Computed values

LDA predicts that antifluorite magnesium stannide [#225] has a volume of 24.7 Å^3/atom. Measurements on it find a volume of 25.73 Å³/atom (diffraction).
PBE predicts that KNiPS4 [#136] (biaxial ε∥ = +3%, (001) plane) has a calculated direct gap Eg,dir of 0.822 eV.
r2SCAN gives Cu2FeTiSe4 [#121] (remark: doubtful) a c of 11.01 Å.
PBEsol predicts that orthorhombic NaTaO3 [Pnma] (remark: without LO-TO splitting) has a highest optical phonon frequency at Γ of 937 1/cm.